monoclinic Cu₂HgGeSe₃Te (Cm), uniaxially strained by +1.2% along [010] by hybrid DFT (HSE06) (remark: doubtful) → theoretical band gap Eg 0.40 eV
triclinic C₆H₁₀Cl₄N₄Pd (P1̄) by HSE06+D3 → theoretical band gap Eg 3.55 eV
orthorhombic chlorogermane (Cmc2₁), under 3 GPa by DD-r2SCANH → theoretical band gap Eg 7.25 eV
trigonal In₂AlN₂As (P3m1), fixed In₂AlN₂P cell by sX-LDA → theoretical band gap Eg 0.00 eV
Ti2NbNi3Cu3Al3 (Imm2), at 5 GPa by DFT (PBEsol) → theoretical band gap Eg 0.00 eV
wurtzite cadmium telluride by hybrid DFT (HSE06) → theoretical band gap Eg 1.54 eV; vs experiment: CdTe (P63mc): band gap = 1.47 eV (film, UV-Vis absorption)
CdZrSi2O7 (C2) by hybrid DFT (HSE06) → theoretical band gap Eg 5.47 eV
NiAgGa4 (P4/mmm) by hybrid DFT (HSE06) → theoretical band gap Eg 0.00 eV
Cr2Fe (Fmmm) by LDA (VWN) → theoretical band gap Eg 0.00 eV
monoclinic CdHg₂S₂Se (C2) by rev-vdW-DF2 → theoretical band gap Eg 0.74 eV
V2CrMo (P4/mmm) by DFT (r2SCAN) → theoretical band gap Eg 0.00 eV
Li3SbO4 (I4/mmm) by DFT (PBEsol) → theoretical band gap Eg 1.89 eV
AlAsO4 (C2221), -3% biaxial strain in the (001) plane by HLE16 → theoretical band gap Eg 5.02 eV
tetragonal MnFePd₂Ni₄ (P4/mmm) by DFT-LDA → theoretical band gap Eg 0.00 eV
TlSe-type InGaSe₂, initial structure: P4/ncc by hybrid DFT (HSE06) → theoretical band gap Eg 0.00 eV
cubic ZrIrCuAl (P4̄3m) by HLE17 → theoretical band gap Eg 0.00 eV